Computed values

| formula | symmetry | system | functional | result | expt. |
|---|---|---|---|---|---|
| trigonal ordered Cd0.5Zn0.5Te | P3m1 | - | PBE | lattice constant a 4.510 Å; lattice constant c 7.457 Å; density 5.475 g/cm³; mean distance to the nearest neighbour 2.729 Å | - |
| tetragonal Zr4CN2 | I4/mmm | +3% uniaxial strain parallel to [110] | PBEsol | lattice constant a 4.613 Å; lattice constant c 9.235 Å; density 6.849 g/cm³; mean distance to the nearest neighbour 2.262 Å; shortest distance from Zr to its first shell of neighbours 2.201 Å; longest distance from Zr to its first shell of neighbours 2.309 Å | - |
| tetragonal ordered Mg0.5Zn0.5O | P4/mmm | -0.8% uniaxial strain parallel to [110] | PBE | lattice constant a 3.032 Å; lattice constant c 4.301 Å; density 5.110 g/cm³; mean distance to the nearest neighbour 2.133 Å; shortest distance from Zn to its first shell of neighbours 2.133 Å; longest distance from Zn to its first shell of neighbours 2.156 Å | - |
| perovskite Ti3AlC | - | - | r²SCAN | lattice constant a 4.170 Å; density 4.180 g/cm³; mean distance to the nearest neighbour 2.258 Å | a = 4.156 Å (powder) |
| tetragonal ZrNi4As2 | P4_2/mnm | (001)-plane biaxial strain: -2% | PBEsol | lattice constant a 6.852 Å; lattice constant c 3.793 Å; density 8.873 g/cm³; mean distance to the nearest neighbour 2.373 Å; shortest distance from Zr to its first shell of neighbours 2.743 Å; longest distance from Zr to its first shell of neighbours 3.113 Å | - |
| Mo2ReS6 | P3m1 | at 1.5 GPa | PBE+D3(BJ) | lattice constant a 3.140 Å; lattice constant c 17.56 Å; density 6.319 g/cm³; mean distance to the nearest neighbour 2.393 Å; shortest distance from Re to its first shell of neighbours 2.384 Å; longest distance from Re to its first shell of neighbours 2.399 Å | - |
| hexagonal close-packed palladium | - | - | PBEsol | lattice constant a 2.719 Å; lattice constant c 4.559 Å; density 12.10 g/cm³; mean distance to the nearest neighbour 2.719 Å; shortest distance from Pd to its first shell of neighbours 2.719 Å; longest distance from Pd to its first shell of neighbours 2.768 Å | Pd (fcc, Fm-3m): density = 11.99 g/cm³ (293 K) |
| Ge3Sc2Se3Te3 | C2/m | at 1.5 GPa | PBE | lattice constant a 12.65 Å; lattice constant b 5.734 Å; lattice constant c 8.067 Å; density 5.492 g/cm³; mean distance to the nearest neighbour 2.771 Å; shortest distance from Te to its first shell of neighbours 2.838 Å | - |
| famatinite-type Cu3AsSe4 | - | (001)-plane biaxial strain: +1% | r²SCAN | lattice constant a 5.621 Å; lattice constant c 10.92 Å; density 5.598 g/cm³; mean distance to the nearest neighbour 2.398 Å; shortest distance from Cu to its first shell of neighbours 2.386 Å; longest distance from Cu to its first shell of neighbours 2.415 Å | unstrained Cu3AsSe4 (I-42m): a = 5.57, c = 10.957 Å (298 K), density = 5.61 g/cm³ |
| trigonal Zr3Mn8Si | P3m1 | +1.2% uniaxial strain parallel to [0001] | PBEsol | lattice constant a 4.758 Å; lattice constant c 8.025 Å; density 7.824 g/cm³; mean distance to the nearest neighbour 2.475 Å; shortest distance from Zr to its first shell of neighbours 2.750 Å; longest distance from Zr to its first shell of neighbours 3.038 Å | - |
| Hf2Zr2Si3Ge | Pm | - | PBEsol | lattice constant a 5.273 Å; lattice constant b 3.746 Å; lattice constant c 7.443 Å; density 8.405 g/cm³; mean distance to the nearest neighbour 2.581 Å; β of the conventional cell 110.7 ° | - |
| cubic Sr2SnTiO6 | Fm-3m | - | PBEsol | lattice constant a 7.961 Å; density 5.764 g/cm³; mean distance to the nearest neighbour 2.126 Å; shortest distance from Sr to its first shell of neighbours 2.815 Å; longest distance from Sr to its first shell of neighbours 2.815 Å | - |